DFT results

Experimentally, ZrO2 (monoclinic, P21/c) has a smallest direct gap of 5.3 eV (electron energy loss spectroscopy). DFT-HSE06 gives orthorhombic-I ZrO2 (space group Pbca) a calculated least direct gap of 5.54 eV. In experiments on CrBe2 (P63/mmc), the density is 4.245 g/cm³ (X-ray density). DFT-r2SCAN predicts that CrBe2 (space group Fd-3m) has a density of 4.07 g/cm³, an energy above competing phases of -176 meV/atom and a cohesive energy of 3.97 eV/atom. r²SCAN+U+rVV10 gives Li2MnCl4 (space group I4/mmm) a formation energy of -1.86 eV/atom. DFT-r2SCAN gives LiScSe2 (space group R-3m) a density of 4.22 g/cm³, an energy above competing phases of -63 meV/atom and a cohesive energy of 4.50 eV/atom. PBEsol+DMFT at 600 K, paramagnetic gives Tl2MnSe4 (space group I-42d) (double counting: following, kelvin: 600) a paramagnet's gap by DMFT of 1.0 eV, a paramagnet's largest lasting local moment along one axis by DMFT of 4.7 μB and a largest instantaneous local moment along one axis by DMFT of 4.76 μB. DFT-r2SCAN predicts that Na2Ba2Au12Ga3 (space group C2/m) has a volume of 20.4 Å³/atom. r²SCAN+rVV10 predicts that NaAgTe (space group F-43m) has a formation energy of -0.55 eV/atom. DFT-r2SCAN predicts that EuY2O4 (space group Fd-3m) has a largest atomic moment of 6.59 μB, a magnetisation of 0.00 T and a lead of parallel spins over the best other order of -3 meV per magnetic atom. r²SCANh gives TiVF6 (space group R-3) a formation energy of -3.62 eV/atom. DFT-r2SCAN predicts that AuAsO4 (space group C2/c) has a density of 6.06 g/cm³, an energy above competing phases of -45 meV/atom and a cohesive energy of 3.75 eV/atom. DFT-HSE06 predicts that RbCo2TeO6 (space group C2) has a calculated band gap of 3.70 eV. r²SCAN+U predicts that TlLaCo2O6 (space group P21) has a magnetic moment of 0.40 μB/atom. As measured, RbNdS2 (R-3m) has a volume of 29.06 Å³/atom (293 K, diffraction). DFT-PBE gives RbNdS2 (space group R-3m) a volume of 29.9 Å³/atom. r²SCAN+rVV10 gives Cs2AgSbF6 (space group P4/nmm) (non-spin-polarized) a formation energy of -2.47 eV/atom. DFT-r2SCAN predicts that FeV2S4 (space group C2/m) has a magnetic moment of 0.00 μB/atom. DFT-PBE predicts that TcMnAl2 (space group Fm-3m) has a density of 6.19 g/cm³, an energy above competing phases of 70 meV/atom, a cohesive energy of 4.71 eV/atom and a states at Fermi level of 0.52 per eV per atom. DFT-r2SCAN gives ZnVO3 (space group I4mm) a volume of 13.9 Å³/atom. DFT-r2SCAN gives Os2TaAl (space group Fm-3m) a bulk modulus of 291 GPa. In the lab, KCrSnS4 (trigonal) shows a density of 3.06 g/cm³ (115 K, calculated from X-ray cell). DFT-r2SCAN gives KCrSnS4 (space group Pm) a density of 3.25 g/cm³ and a cohesive energy of 3.78 eV/atom. DFT-PBE gives Ti3MoC2Se2 (space group P3m1) a magnetic moment of 0.00 μB/atom. r²SCANh gives AgPS3 (space group C2/m) a magnetic moment of 0.00 μB/atom. r²SCAN, from the Fermi surface gives Hg9Te (space group P2_1) a mean plasma frequency of 2.33 eV. DFT-r2SCAN gives Li2MoO4 (space group C2/c) a shear modulus of 13.1 GPa and a Young's modulus of 31 GPa. HSEsol predicts that Y4OsBrCl3 (space group P-1) has a volume of 26.1 Å³/atom.